First-principles data

Within r²SCAN, Zn$_{3}$STe$_{2}$ (#156) (remark: doubtful: it includes the strain energy of another functional's geometry) is found to have an E$_{f}$ of -0.6 eV atom⁻¹.
Within SevenNet-l3i5 (machine-learned potential), CZTS (#39) is found to have an E$_{f}$ of -0.4 eV atom⁻¹. Experimentally, Cu2ZnSnS4 (I-4) has a formation enthalpy of -467.6 kJ/mol.
Within HSE, Sn$_{2}$ZnO$_{2}$Cl$_{2}$ (#12) is found to have an E$_{f}$ of -1.3 eV atom⁻¹.
Within AM05, Ba$_{3}$Sr$_{3}$Zn$_{2}$CdGe$_{3}$ (#44) (remark: doubtful: it includes the strain energy of another functional's geometry) is found to have an E$_{f}$ of -0.4 eV atom⁻¹.
Hg$_{2}$SnSiP$_{4}$ (#82) was studied in MS2 (remark: doubtful: it includes the strain energy of another functional's geometry), where its E$_{f}$ equals 0.0 eV atom⁻¹.
Within r²SCAN, CrRh4NiZn2 (P4/mmm) is found to have an E$_{f}$ of -0.1 eV atom⁻¹.
Within r²SCAN, Cs2KHfOF5 (I4mm) is found to have an E$_{f}$ of -3.4 eV atom⁻¹.
PrNiGe (P63/mmc) was studied in PET-OMat-S (machine-learned potential) (remark: doubtful: it relaxed to a cell whose proportions differ from the given one's by over 8%), where its E$_{f}$ equals -0.7 eV atom⁻¹.
Sc$_{2}$OsAg (#123) was studied in TM (remark: doubtful: it includes the strain energy of another functional's geometry), where its E$_{f}$ equals -0.4 eV atom⁻¹.
Within GGA-PBEsol, Mg$_{4}$Pd$_{3}$In (#123) is found to have an E$_{f}$ of -0.6 eV atom⁻¹.
Sc$_{9}$Al$_{3}$SO$_{2}$ (#164) was studied in GGA-PBEsol, where its E$_{f}$ equals -1.3 eV atom⁻¹.
Zr$_{2}$GaB (#166) was studied in SevenNet-l3i5 (machine-learned potential), where its E$_{f}$ equals -0.5 eV atom⁻¹.
La$_{2}$CrCu$_{3}$P$_{4}$ (#115) was studied in MACE-MPA-0 (machine-learned potential), where its E$_{f}$ equals -0.7 eV atom⁻¹.
HfTa$_{2}$SiC$_{4}$ (#156) was studied in HSE, where its E$_{f}$ equals -0.1 eV atom⁻¹.
Sr$_{2}$ScNbO$_{6}$ (#127) was studied in LDA (remark: doubtful: it includes the strain energy of another functional's geometry), where its E$_{f}$ equals -3.6 eV atom⁻¹.
Within HSE, Zr$_{6}$Co$_{4}$Si$_{3}$Ge$_{3}$ (#38) (remark: doubtful: it includes the strain energy of another functional's geometry) is found to have an E$_{f}$ of -0.7 eV atom⁻¹.
K$_{2}$Sb$_{2}$SSe$_{3}$ (#1) was studied in r²SCAN, where its E$_{f}$ equals -0.8 eV atom⁻¹.
Within TM, C$_{12}$H$_{14}$N$_{2}$O$_{2}$Te$_{4}$ (#14) (remark: doubtful: it includes the strain energy of another functional's geometry) is found to have an E$_{f}$ of -0.1 eV atom⁻¹.
PbZnSeTe (#10) was studied in r²SCAN, where its E$_{f}$ equals -0.4 eV atom⁻¹.
CaSn2Zn3O6 (P4mm) was studied in rev-vdW-DF2, where its E$_{f}$ equals -1.5 eV atom⁻¹.
Within r²SCAN, Sc$_{3}$GaO (#221) is found to have an E$_{f}$ of -1.7 eV atom⁻¹.
Within HSE, Nb3MoC2N2 (P3m1) (remark: doubtful: it includes the strain energy of another functional's geometry) is found to have an E$_{f}$ of -0.8 eV atom⁻¹.
InGaTa$_{2}$O$_{8}$ (#8) was studied in r²SCAN, where its E$_{f}$ equals -2.6 eV atom⁻¹.
PbHg$_{3}$S$_{2}$Se$_{2}$ (#25) (Aem2 ordered phase) was studied in r²SCAN, where its E$_{f}$ equals -0.3 eV atom⁻¹.